Computed values

| compound | symmetry | functional | V/N [Å^3/atom] | expt. |
|---|---|---|---|---|
| AgHgS | C2/m | r2SCAN+rVV10 | 23.0 | - |
| kesterite Na2ZnSnS4 | - | r2SCAN+rVV10 | 23.9 | - |
| PbZrO3 | Pbam, No. 55 | HSE06 | 14.3 | volume = 14.27 Å³/atom (100 K, diffraction) |
| MoSi8As7S8 | P1 | r2SCAN+rVV10 | 22.0 | - |
| Y2CuAg | P4/mmm | r2SCAN | 22.3 | - |
| AgMg2AlTe4 | I-42m, No. 121 | r2SCAN+rVV10 | 31.8 | - |
| RbYS2 | R-3m, No. 166 | r2SCAN | 27.4 | volume = 26.95 Å³/atom (302 K, diffraction) |
| Cu4ZnP10 | R3m, No. 160 | r2SCAN | 18.7 | - |
| half-Heusler YPtSb | - | r2SCAN+rVV10 | 23.6 | volume = 23.05 Å³/atom (diffraction) |
| Y2Co2Ga | Immm, No. 71 | r2SCAN | 18.9 | - |
| CaSc2O | R-3m, No. 166 | r2SCAN | 20.2 | - |
| SmMn2Si2 | I4/mmm | r2SCAN | 17.4 | - |